{"formula": "B2 RuV", "xc": "DFT (PBEsol)", "volume [Å³ per atom]": 13.1, "expt.": "volume = 13.50 Å³/atom (diffraction)"}
{"formula": "B3C3W4", "sg": "No. 38", "case": "(1,1) superlattice", "xc": "hybrid DFT (HSE06)", "remark": "doubtful: the cells may differ in a second way, such as a distortion that only some of them made, so their differences needn't come from the stated change", "volume [Å³ per atom]": 11.8}
{"formula": "A15 SiW3", "xc": "DFT (PBEsol)", "volume [Å³ per atom]": 14.7}
{"formula": "ordered Hf2AuAl0.5In0.5", "sg": "No. 129", "case": "(2,2) superlattice", "xc": "SOGGA", "volume [Å³ per atom]": 18.7}
{"formula": "ordered MoSSe0.5Te0.5", "sg": "No. 156", "xc": "r²SCAN+D3(BJ)", "volume [Å³ per atom]": 20.1}
{"formula": "ordered CuAsSe0.5S0.5", "sg": "No. 14", "case": "(2,2) superlattice", "xc": "MACE-MPA-0 (machine-learned potential)", "volume [Å³ per atom]": 21.1}
{"formula": "delafossite CuO2Sc", "sg": "No. 166", "xc": "BLYP", "volume [Å³ per atom]": 13.5, "expt.": "volume = 12.75 Å³/atom (diffraction)"}
{"formula": "Co4FeGa2Zn", "sg": "No. 123", "xc": "DFT (r2SCAN)", "remark": "doubtful", "volume [Å³ per atom]": 11.5}
{"formula": "CdHgO2", "sg": "Pmma", "case": "1 + 1 superlattice", "xc": "DFT (LDA)", "remark": "doubtful", "volume [Å³ per atom]": 13.1, "expt.": "CdHgO2 (C2/m): volume = 15.04 Å³/atom (diffraction)"}
{"formula": "BiGaS", "sg": "No. 12", "xc": "HSE06+D3", "volume [Å³ per atom]": 27.8}
{"formula": "HfZrCuAgSn4", "sg": "Pmm2", "case": "1 + 1 superlattice", "xc": "DFT (r2SCAN)", "volume [Å³ per atom]": 20.7}
{"formula": "GeIr2NbSiTi", "sg": "No. 187", "case": "(2,2) superlattice", "xc": "DFT (LDA)", "volume [Å³ per atom]": 14.5}
{"formula": "Hg5SSeTe4Zn", "sg": "No. 156", "case": "(2,2) superlattice", "xc": "vdW-DF3-opt2", "volume [Å³ per atom]": 32.0}
{"formula": "BMn2", "sg": "No. 140", "xc": "PET-OMat-S (machine-learned potential)", "volume [Å³ per atom]": 8.8, "expt.": "volume = 9.29 Å³/atom (diffraction)"}
{"formula": "ordered Sr0.5Ca0.5TiO3", "sg": "No. 123", "case": "(2,2) superlattice", "xc": "SOGGA", "volume [Å³ per atom]": 11.5}
{"formula": "β-Co", "xc": "MACE-MPA-0 (machine-learned potential)", "volume [Å³ per atom]": 10.9, "expt.": "volume = 11.13 Å³/atom (291 K, diffraction)"}
{"formula": "CoFeTa2Zr2", "sg": "No. 90", "case": "(1,1) superlattice", "xc": "DFT (PBEsol)", "volume [Å³ per atom]": 16.3}
{"formula": "Rh2AlIn", "sg": "R-3m", "case": "4 + 4 superlattice", "xc": "MACE-MPA-0 (machine-learned potential)", "volume [Å³ per atom]": 15.3}
{"formula": "AuCuNi4", "sg": "No. 164", "case": "(1,1) superlattice", "xc": "EAM (force field)", "volume [Å³ per atom]": 12.3}
{"formula": "ordered Ba0.5Ca0.5Mg0.75Cd0.25", "sg": "No. 69", "case": "(1,1) superlattice", "xc": "DFT (r2SCAN)", "volume [Å³ per atom]": 35.3}
{"formula": "Fe2MnSi", "sg": "No. 123", "xc": "DFT (PBEsol)", "volume [Å³ per atom]": 10.9, "expt.": "Fe2MnSi (Fm-3m): volume = 10.92 Å³/atom (diffraction)"}
{"formula": "AlScTe3", "sg": "No. 44", "case": "(1,1) superlattice", "xc": "MS1", "volume [Å³ per atom]": 40.7}
{"formula": "AgCdNaSSe", "sg": "No. 156", "case": "(3,3) superlattice", "xc": "r²SCAN-L", "volume [Å³ per atom]": 23.0}
{"formula": "C15 Al2La", "xc": "DFT (PBEsol)", "volume [Å³ per atom]": 21.8}
{"formula": "CoNiPt", "sg": "No. 187", "xc": "EAM (force field)", "volume [Å³ per atom]": 11.8}
{"formula": "CaMg2Sb2", "sg": "No. 139", "xc": "PET-OMat-S (machine-learned potential)", "volume [Å³ per atom]": 28.3, "expt.": "CaMg2Sb2 (P-3m1): volume = 28.51 Å³/atom (diffraction)"}
{"formula": "Ag2GaRuSc4", "sg": "No. 166", "xc": "SevenNet-0 (machine-learned potential)", "volume [Å³ per atom]": 19.1}
{"formula": "rutile NbO2", "sg": "P42/mnm", "xc": "MACE-MPA-0 (machine-learned potential)", "volume [Å³ per atom]": 12.2, "expt.": "NbO2 (I41/a): volume = 11.71 Å³/atom (diffraction)"}
{"formula": "CaGeMgN4Si", "sg": "No. 1", "case": "(2,2) superlattice", "xc": "PET-OMat-S (machine-learned potential)", "volume [Å³ per atom]": 12.3}
{"formula": "Pt4CuAuIn2", "sg": "P4/mmm", "case": "1 + 1 superlattice", "xc": "DFT (PBEsol)", "volume [Å³ per atom]": 15.8}
{"formula": "AgC2Rb", "sg": "No. 131", "xc": "PET-OMAD-S (machine-learned potential)", "volume [Å³ per atom]": 26.6}
{"formula": "B8CrW", "sg": "No. 10", "case": "(1,1) superlattice", "xc": "DFT (PBEsol)", "volume [Å³ per atom]": 7.9}